Computed values

## TaWN2 (Pmm2), O substituting for N (next to 4 Ta and 2 W), 6.25% O
TPSS results
density of states within about 0.4 eV of the Fermi level: 0.389 states/eV per atom

## Cd2MgO6Zn3 (Cm)
revPBE+D3(BJ) results
computed band gap: 0.65 eV

## Cd3S4Zn (P-42m), neutral cadmium-site vacancy (site 2 of 2), under -0.5% of biaxial strain in the (001) plane, 32-atom cell, from the pure elements
PET-OMat-S (machine-learned potential) results
formation energy: 3.77 eV

## Sb4Se3Te3 (P1), substitutional arsenic on the tellurium site (site 3 of 3), 1 in 9
DFT-LDA results
computed gap between filled and empty levels: 0.000 eV

## Nb5Sn2V (P-4m2)
PET-MAD-S 1.6 (machine-learned potential) results
bulk modulus: 138 GPa

## Ga2InN3(010) slab (Imm2), 10.0 Å film
DFT (PBE) results
ionization potential: 5.83 eV

## AlGaO3 (R3c), neutral aluminum-on-gallium antisite, 40-atom cell
DFT (PBEsol) results
mean outward shift of the defect site's first shell of neighbours: -0.053 Å
largest shift of a host atom: 0.068 Å

## GeSi7W4 (Amm2), neutral silicon-site vacancy (site 5 of 5), 24-atom cell, from the pure elements
DFT (r2SCAN) results
formation energy: 2.74 eV

## Hg3Zn3Te5Se (P31m)
DFT (PBE) results
energy of mixing from HgZnSe2 and HgZnTe2 in the P3m1 structure: 10.38 meV/atom

## gray tin (Sn)
MACE-MPA-0 (machine-learned potential) results
longitudinal speed of sound in a polycrystal: 3.026 km/s
transverse speed of sound in a polycrystal: 1.394 km/s
elastic Debye temperature: 141.8 K
experiment: Debye temperature 210 K (gray, calorimetric, low-temperature limit); Sn (I41/amd): longitudinal speed of sound 3.43 km/s, transverse speed of sound 1594 m/s (293 K)

## HgAlInS2Se2 (C2), Ga substituting for Hg, 1 in 5
PET-OMat-S (machine-learned potential) results
substitution energy: -0.71 eV

## SnGeTe2 (Cm)
DFT (PBEsol) results
volume: 28.4 Å³ per atom

## L12 Co3Ti (Pm-3m)
DFT (PBEsol) results
volume: 11.2 Å³ per atom
experiment: volume 11.38 Å³/atom (diffraction)

## LaNiSnH2 (P63/mmc), (11-20) surface, 8.9 Å film
DFT (PBEsol) results
work function: 3.98 eV

## C3GeSn4 (R3m), neutral tin-on-germanium antisite, 32-atom cell
DFT (r2SCAN) results
mean outward shift of the defect site's first shell of neighbours: 0.118 Å
largest shift of a host atom: 0.173 Å

## GeN2OSi (P21)
DFT (r2SCAN) results
highest zone-centre vibration of the computed cell: 1011 cm⁻¹
energy of mixing from Si2N2O and Ge2N2O in the Cmc21 structure: 2.638 meV/atom

## SnSiO4 (P2)
r²SCAN+rVV10 results
formation energy: -2.26 eV per atom

## As2In6PSb3 (Cm)
revPBE results
remark: doubtful: it includes the strain energy of another functional's geometry
energy of mixing from In3AsSb2 and In3AsP2 in the Cmc21 structure: 14.57 meV/atom

## ClIn (Cmcm), neutral hydrogen in an interstitial position, 24-atom cell
DFT (PBEsol) results
net spin moment of the cell: 0.936 μB
largest spin moment on one atom: 0.126 μB

## Cs2TeSeO8 (I-4m2)
DFT (r2SCAN) results
remark: doubtful: the cell and its end members may not have kept one structure
energy of mixing from CsSeO4 and CsTeO4 in the I41/amd structure: 1.033 meV/atom

## AsGaInSb(11-20) slab (P3m1), 8.7 Å film
DFT (PBE) results
surface energy: 0.36 J/m²

## O3SrZr (Pnma), substitutional sodium on the strontium site, 25% Na
r²SCAN+rVV10 results
net spin moment of the cell: 1 μB
largest spin moment on one atom: 0.133 μB

## FLi2O2V(100) slab (C2/m), 8.8 Å film
DFT (PBE) results
work function: 3.15 eV

## PbF2 (P41212), (001) surface, 6.0 Å film
DFT (PBEsol) results
electron affinity: 2.08 eV